Simulation summary

Task: estimate the SevenNet-0 (machine-learned potential) result for Nb₆CN₂ (P3̄1m).
Answer: G_VRH 66.76 GPa, Hill Young's modulus EH 184.2 GPa, C11 341.2 GPa, C12 214.2 GPa, C13 214.4 GPa and C33 331.5 GPa

Q: What does GGA-PBEsol give for Ti₃TaAl₂C₂ (P3m1)?
A: The atomic volume is 13.7 A^3/atom.

Q: What does GGA-PBEsol give for MgYScHfO₆ (R3)?
A: The static relative permittivity is 16.8.

Task: estimate the r2SCAN meta-GGA result for chalcopyrite cadmium tin arsenide (+3% uniaxial strain along [110], other dimensions held).
Answer: strain-induced change in total energy 7.209 meV per atom and uniaxial stress (tension positive) 2.645 GPa

Task: estimate the r2SCAN meta-GGA result for AgAlGeSe₂S₂ (C2).
Answer: ΔEf -0.63 eV atom⁻¹

Task: estimate the r2SCAN meta-GGA result for LaYBi₂ (R3̄m) (-0.5% biaxial strain in the (10-10) plane).
Answer: atomic volume 34.0 A^3/atom

Q: What does SevenNet-l3i5 (machine-learned potential) give for Rb₂NaAlF₆ (P3̄m1)?
A: The bulk modulus B is 15 GPa.

Task: estimate the PBE0 result for ScAlSi₂O₇ (C2).
Answer: computed minimum direct energy gap 7.419 eV

Task: estimate the WC result for MnAlF₅ (Immm).
Answer: atomic volume 12.3 A^3/atom
Measurements on MnAlF5 (Cmcm) find a volume of 12.03 Å³/atom (diffraction).

Task: estimate the HSE12s result for TaRuNiCu (P1̄).
Answer: atomic volume 13.1 A^3/atom

Q: What does BEEF-vdW give for Mg6La4CdAg (Fmm2)?
A: The atomic volume is 28.0 A^3/atom.

Task: estimate the HLE17 result for Ga₃AlN₃Sb (R3m).
Answer: DOS near EF (about ±0.2 eV) 0.286 states/eV per atom

Task: estimate the PET-OMat-S (machine-learned potential) result for W3NbC4 (P-6m2).
Answer: G_VRH 230.2 GPa, Hill Young's modulus EH 565.9 GPa, C11 631.8 GPa, C12 192.4 GPa, C13 165.3 GPa and C33 839.2 GPa

Task: estimate the HSE06 hybrid DFT result for calcium fluoroberyllate (CaBeF₄) (I4₁/a).
Answer: CBM effective mass 0.56 m_e

Q: What does GGA-PBEsol give for Ta₆WPt (I4/mmm)?
A: The C33 is 311.9 GPa, the C44 is 117.0 GPa, the polycrystalline Poisson's ratio ν (Hill average) is 0.327, the isotropic aggregate VP is 4.495 km s⁻¹, the isotropic aggregate VS is 2.278 km s⁻¹ and the elastic Debye temperature θD is 295.7 K.

Q: What does r2SCAN+rVV10 give for TaTiSi (I4/mmm) (remark: doubtful: it includes the strain energy of another functional's geometry)?
A: The ΔEf is -0.61 eV atom⁻¹.